Computed values

* scheelite-type silver perrhenate (001), slab thickness = 8.7 Å: r²SCAN calculated lowest direct band-gap energy E_dir 2.320 eV
* LiNH2O3 (space group #14), 2D sheet, layer count 1: HSE06@PBE calculated lowest direct band-gap energy E_dir 4.519 eV
* strontium hafnium oxide (Sr2HfO4) (space group #55), (010) surface, slab thickness = 10.3 Å: PBE0@PBE calculated lowest direct band-gap energy E_dir 5.063 eV
* CaMgF4 (space group Cmmm): HSE06@PBE calculated lowest direct band-gap energy E_dir 8.874 eV
* 3C-silicon carbide (110) (space group #216), 18.6 Å film with H-terminated surfaces: vdW-DF calculated lowest direct band-gap energy E_dir 1.938 eV; vs experimental value: bulk SiC (cubic, F-43m): smallest direct gap = 6.0 eV (300 K)
* LaTaO4 (space group P2/c), (010) surface, 5.7 Å film: r²SCAN calculated lowest direct band-gap energy E_dir 4.903 eV
* Hf4Se3S5 (space group #8), 2D sheet, N = 2 layers: BLYP calculated lowest direct band-gap energy E_dir 0.682 eV
* scandium indium nitride (Sc2InN3), (001)-oriented slab, roughly 10 Å in thickness, corresponding to a {110} face of the cubic parent: HSE06 calculated lowest direct band-gap energy E_dir 1.625 eV
* Ga2SeS (space group #160), 2D sheet, N = 3 layers: LDA calculated lowest direct band-gap energy E_dir 1.213 eV
* ZrTiO4 (space group I-4m2), (100) surface, 5.8 Å film: HSEsol calculated lowest direct band-gap energy E_dir 4.378 eV; vs experimental value: bulk ZrTiO4 (alloy, Pbcn): band gap = 3.65 eV (diffuse reflectance at room temperature)
* barite-type barium selenate (100), slab thickness = 4.6 Å: LAK calculated lowest direct band-gap energy E_dir 4.736 eV
* rubidium fluoride (001) (space group #225), slab thickness = 5.5 Å: HSE06@PBE calculated lowest direct band-gap energy E_dir 6.769 eV; vs experimental value: bulk RbF (rock salt, Fm-3m): band gap = 10.3 eV (mostly low-temperature values)
* Mg2AsCl (11-20) (space group #160), slab thickness = 10.9 Å: HSE06 calculated lowest direct band-gap energy E_dir 1.444 eV
* β-gallium(II) selenide, 2D sheet, N = 3 layers: SCAN calculated lowest direct band-gap energy E_dir 1.683 eV; vs experimental value: bulk GaSe (P63/mmc): smallest direct gap = 1.97 eV (powder, diffuse reflectance)
* Ge3Si (space group C2/m), (100) surface, 13.0 Å film, hydrogen-capped: vdW-DF calculated lowest direct band-gap energy E_dir 0.868 eV
* Sn4PbS3Te2 (11-20) (space group #160), slab thickness = 8.6 Å: HSE06 calculated lowest direct band-gap energy E_dir 1.463 eV
* WSeTe (space group P-3m1), sheet, 2 layers: rev-vdW-DF2 calculated lowest direct band-gap energy E_dir 1.381 eV
* TaNO (space group C2/m), (001) surface, 12.8 Å film: PBE calculated lowest direct band-gap energy E_dir 1.862 eV; vs experimental value: bulk TaNO (C2/m): smallest direct gap = 2.59 eV (powder, optical)
* GeSiN2O (001) (space group #4), slab thickness = 19.3 Å: HSE06@PBE calculated lowest direct band-gap energy E_dir 4.516 eV
* Ga3P2As (11-20) (space group #156), slab thickness = 5.9 Å: HSE06@PBE calculated lowest direct band-gap energy E_dir 1.353 eV
* hexagonal LiO (space group P63/mmc): HSE06@PBE calculated lowest direct band-gap energy E_dir 4.226 eV; vs experimental value: optical gap = 3.0 eV (powder, 295 K, UV/Vis diffuse reflectance)
* Pb3S2Se (space group I4/mmm): LDA calculated lowest direct band-gap energy E_dir 0.312 eV
* boron nitride (space group #187), 2D sheet, N = 2 layers: PBE calculated lowest direct band-gap energy E_dir 4.422 eV; vs experimental value: BN (hexagonal layered, P63/mmc): smallest direct gap = 6.36 eV (film, 300 K, photocurrent excitation spectroscopy)
* baddeleyite (zirconium dioxide): r²SCAN calculated lowest direct band-gap energy E_dir 4.178 eV; vs experimental value: smallest direct gap = 5.3 eV (monoclinic, electron energy loss spectroscopy)
* indium(III) phosphide (110), slab thickness = 12.6 Å: HSEsol calculated lowest direct band-gap energy E_dir 1.673 eV; vs experimental value: bulk InP (cubic (-43m), F-43m): band gap = 1.35 eV
* MoSSe (space group #12), 2D sheet, N = 2 layers: HSE06@PBE calculated lowest direct band-gap energy E_dir 1.951 eV
* InGa2PAs2 (100) (space group #44), slab thickness = 6.1 Å: PBEsol calculated lowest direct band-gap energy E_dir 0.815 eV
* SnSiO4 (100) (space group #31), slab thickness = 5.9 Å: HSE06@PBE calculated lowest direct band-gap energy E_dir 3.129 eV
* tin silicide (SnSi5) (space group #156), (11-20) surface, 4.0 Å film with H-terminated surfaces: HSEsol calculated lowest direct band-gap energy E_dir 2.732 eV
* NaCl-type barium monoxide (110), slab thickness = 6.0 Å: PBEsol calculated lowest direct band-gap energy E_dir 0.896 eV; vs experimental value: bulk BaO (NaCl type, Fm-3m): smallest direct gap = 3.98 eV (single crystal, 2 K, direct gap at X point)
* theta-Al2O3 (space group C2/m), (001) surface, 5.5 Å film: PBEsol calculated lowest direct band-gap energy E_dir 3.043 eV; vs experimental value: bulk Al2O3 (α (sapphire), R-3c): band gap = 8.8 eV
* cadmium zinc telluride (CdZnTe2) (space group #156): r²SCAN calculated lowest direct band-gap energy E_dir 1.230 eV